KTe2O6 (Fd-3m) | MACE-MPA-0 (machine-learned potential) | longitudinal speed of sound in a polycrystal 6.016 km/s | transverse speed of sound in a polycrystal 3.294 km/s | elastic Debye temperature 433.2 K
HfSnTe4 (I-4) | CHGNet 0.3.0 (machine-learned potential) | volume 41.7 Å³/atom
PtNiGe2 (Pmc21), -2.4% biaxial strain in the (001) plane | PBE | density of states within about 0.2 eV of the Fermi level 0.296 states/eV per atom | energy relative to the unstrained cell 8.504 meV/atom | mean in-plane stress, positive in tension -3.786 GPa
GaBP2 (R3m) | PET-MAD-S 1.6 (machine-learned potential) | formation energy -0.27 eV/atom
PtNiCu6 (P4/mmm) | PET-OMat-S (machine-learned potential) (remark: without LO-TO splitting) | highest zone-center phonon 248 cm-1
LaRhSi3 (I4mm), +2.4% shear strain between [100] and [001] | r2SCAN | lowest optical phonon at the zone centre (negative if imaginary) 127.5 cm⁻¹
LiIrIn2 (Fm-3m) | PBE | elastic constant C44 68.74 GPa | Poisson's ratio (Hill average) 0.334 | longitudinal speed of sound in a polycrystal 3.922 km/s | transverse speed of sound in a polycrystal 1.958 km/s | elastic Debye temperature 252.5 K
Al2Rh (P4/mmm), +4.5% shear strain between [100] and [001] | PBE (remark: without LO-TO splitting) | highest zone-center phonon 366 cm-1
LiAlSe2 (Pna21) | SevenNet-l3i5+D3(BJ) (machine-learned potential) | formation energy -1.07 eV/atom
ScIn2YN4 (P3m1) | LDA (VWN) | computed band gap 0.80 eV
ordered Si0.5Ge0.25Sn0.25 (P-4m2), -1.2% biaxial strain in the (001) plane | LDA | volume 23.2 Å³/atom
HfPd2Te4Se2 (P3m1) | LDA | computed band gap 0.00 eV
Ca2HfSnO6 (C2/m) | LAK | computed smallest direct gap 5.126 eV
In3GaP2As2 (Cm), +1.6% biaxial strain in the (010) plane | PBE | lattice constant a 14.19 Å | lattice constant b 4.165 Å | lattice constant c 7.440 Å | density 4.802 g/cm³ | mean distance to the nearest neighbour 2.545 Å | shortest distance from As to its first shell of neighbours 2.552 Å
Cd2SnSe3 (P-3m1) | PBEsol | bulk modulus 68 GPa
Cs2AgInCl6 double perovskite (Fm-3m), +4.5% biaxial strain in the (001) plane | PET-OMAD-S (machine-learned potential) | volume 29.6 Å³/atom [measured: unstrained Cs2AgInCl6 (Fm-3m): volume 28.68 Å³/atom (213 K, diffraction)]